monoclinic indium vanadium telluride (InVTe₄) (P2₁/m, #11), in the ferromagnetic phase by LDA => calculated energy gap 0.00 eV
WMo2S4Se2 (Cm), +0.75% uniaxial strain along [010] by PET-OMat-S+D3(BJ) (machine-learned potential) => average volume per atom 18.3 Å³/atom
rhombohedral PbSiSb₂ (R3m, #160) by SCAN => density of states within about 0.2 eV of the Fermi energy 0.261 states/eV per atom, Fermi velocity averaged over the Fermi surface 5.281 10⁵ m/s
orthorhombic Sr₂PbO₄ (strontium orthoplumbate) (Pbam, #55), +1.5% uniaxial deformation along [100] by PBEsol => a-axis length 6.243 angstrom, cell length b 10.01 angstrom, c lattice constant 3.504 angstrom, mass per unit volume 6.770 g cm⁻³, average nearest-neighbour interatomic distance 2.287 angstrom, shortest Pb–X distance (X in the first shell) 2.129 angstrom; vs lab value: Sr2PbO4 (Pbam): a = 6.155, b = 10.06, c = 3.498 Å (diffraction, on the paper's own axes)
W3GeSn5 (Fmm2) by r²SCAN => density of states within about 0.2 eV of the Fermi energy 0.206 states/eV per atom
rhombohedral MgZnSiGeO₆ (R3, #146), -3% (0001) biaxial strain by PBEsol => conduction-band effective mass 0.33 mₑ
tetragonal tin aluminum tantalum oxide (Sn₂AlTaO₆) (P4/mmm, #123) by PBE => average volume per atom 12.3 Å³/atom
rhombohedral Mn₄Te₃Se (R3̄m, #166), under uniaxial strain of +1.5% in the [0001] direction, other dimensions fixed by PBEsol => net magnetic moment μ 0.00 Bohr magnetons per atom
rhombohedral LiNbCl₆ (lithium hexachloroniobate) (R3̄, #148) by GW (G₀W₀@PBE) => calculated energy gap 3.89 eV
RhCo (P4/mmm) by PBEsol => density of states within about 0.4 eV of the Fermi energy 1.567 states/eV per atom, spin polarization near E_F -6.85 %, maximum site-projected spin moment 1.281 μ_B, energy per atom referenced to the R3̄m atomic arrangement -12.23 meV atom⁻¹
tetragonal Fe₄Co₃Ni intermetallic (P4/mmm, #123), +1.5% uniaxial deformation along [110] by PBE => net magnetic moment μ 2.16 Bohr magnetons per atom
K4AgAuBi2 (C2/m), -1% biaxial strain in the (100) plane by r²SCAN => m_h* (harmonic average over directions) 1.291 mₑ, elastic strain energy 0.607 meV atom⁻¹, direction-averaged in-plane stress σ_ip (positive for tension) -0.266 GPa
rhombohedral strontium hafnium oxide (Sr₄HfO₆) (R3̄c, #167) by optB86b-vdW => calculated energy gap 3.74 eV
WN (P-6m2), on the lattice of WC by PBEsol+SOC => calculated energy gap 0.00 eV
GeSe, sheet, -1.5% biaxial strain in its plane by PBEsol => average nearest-neighbour interatomic distance 2.511 angstrom, distance between the outermost atomic planes 2.683 angstrom, shortest Se–X distance (X in the first shell) 2.511 angstrom, distance from Se to its farthest first-shell neighbor 2.664 angstrom
cubic lead titanium manganese oxide (Pb₂TiMnO₆) (Fm3̄m, #225) by SevenNet-l3i5 (machine-learned potential) (remark: not the ground state) => lowest q = 0 optical phonon frequency ν_opt (minus sign if imaginary) -94.04 cm^-1